1. AgLa₄O₇ [C2/m, #12]: HSE average volume per atom 15.7 Å^3/atom
2. ilmenite-type MnZnO₃: r²SCAN average volume per atom 9.7 Å^3/atom
3. Lu₆Se₂S₃ [C2/m, #12]: r²SCAN average volume per atom 21.8 Å^3/atom
4. HfZnO₃ [R-3, #148]: r²SCAN average volume per atom 11.5 Å^3/atom
5. Bi₆Ca₄O₁₃ [Amm2, #38]: r²SCAN average volume per atom 16.3 Å^3/atom
6. Cu₂MgLa [P6₃/mmc, #194]: r²SCAN average volume per atom 20.9 Å^3/atom
7. ordered In₀.₂₅Al₀.₇₅As [P-43m, #215]: r²SCAN average volume per atom 24.1 Å^3/atom
8. Nb₃SeS₃ [P6₃/m, #176]: r2SCAN+D4 average volume per atom 20.4 Å^3/atom
9. C49 titanium disilicide: r²SCAN average volume per atom 14.2 Å^3/atom; vs expt.: TiSi2 (Fddd): volume = 14.14 Å³/atom (diffraction)
10. gadolinium tantalate [P2/c, #13]: r²SCAN average volume per atom 12.6 Å^3/atom; vs expt.: volume = 12.61 Å³/atom (diffraction)
11. AuAsI [P-1, #2]: r2SCAN+rVV10 average volume per atom 30.2 Å^3/atom
12. Er2SnTe [I41/amd]: r2SCAN+rVV10 average volume per atom 28.6 Å^3/atom
13. cubic magnesium stannide: r²SCAN average volume per atom 25.6 Å^3/atom; vs expt.: volume = 25.73 Å³/atom (diffraction)
14. MoGdBa₂O₆ [C2/m, #12]: r2SCAN+U average volume per atom 15.2 Å^3/atom
15. LaYO₄ [Cm, #8]: r²SCAN average volume per atom 14.1 Å^3/atom
16. VTa₁₅Zn₃₂O₇₂ [P3, #143]: r²SCAN average volume per atom 10.9 Å^3/atom